Simulation summary

compound, space group, system, theory, remark, result, observed
6H-CdI2, P-3m1, +3% biaxial strain in the (0001) plane, PBE+D3(BJ), -, theoretical smallest direct gap 2.146 eV, "CdI2 (P63mc): smallest direct gap 3.8 eV (at an unstated temperature, by optical reflectivity, on a single crystal)"
cubic YScO3, "Pm-3m, #221", -, DFT-LDA, doubtful: it includes the strain energy of another functional's geometry, energy relative to the P2/m structure 414.8 meV/atom, -
B2 AlNi, -, +4.5% biaxial strain in the (111) plane, PET-MAD-S 1.6 (machine-learned potential), without LO-TO splitting, top optical phonon 314 cm⁻¹, -
tetragonal FeNi2Ge, "P4/mmm, #123", -1% biaxial strain in the (001) plane, DFT (r2SCAN), not the ground state; doubtful, "energy relative to the unstrained cell 1.714 meV/atom; mean in-plane stress, positive in tension -2.722 GPa", -
tetragonal RbNaO, "P4/nmm, #129", -, hybrid DFT (HSE06), -, theoretical band gap 2.00 eV, -
trigonal In2GaN3, "P-3m1, #164", +2.25% biaxial strain in the (10-10) plane, DFT-LDA, -, volume 11.6 Å³ per atom, -
monoclinic ordered Hg0.5Zn0.5S, "Cm, #8", "+1.6% biaxial strain in the (001) plane, other dimensions held", GLLB-SC, -, mean electron mass 0.11 electron masses, -
tetragonal PtFe, "P4/mmm, #123", on the lattice of NiFe, DFT (r2SCAN), -, theoretical band gap 0.00 eV, -
AlIn4GaTe3Se3, -, "2D sheet, +0.75% biaxial strain in its plane", DFT (PBEsol), doubtful, electron affinity 3.97 eV, -
tetragonal ordered Ba0.5Ca0.5SnO3, "P4mm, #99", -, DFT (PBE), -, density 5.959 g/cm³; mean distance to the nearest neighbour 2.185 Å; lattice constant a 5.851 Å; lattice constant c 4.157 Å; mean distance from the Sn site to its 5 nearest neighbours 2.068 Å, -
spinel CdIn2O4, -, +1% uniaxial strain along [110], DFT (PBE), -, density 6.616 g/cm³; mean distance to the nearest neighbour 2.216 Å; shortest distance from Cd to its first shell of neighbours 2.235 Å; longest distance from Cd to its first shell of neighbours 2.240 Å; mean transverse strain -0.336 %, "unstrained CdIn2O4 (spinel, Fd-3m): density 6.92 g/cm³ (powder)"
rhombohedral Li2CoMn3O8, "R-3m, #166", "+3% uniaxial strain along [11-20], other dimensions held", DFT (PBE), -, net moment 0.57 μB per atom, -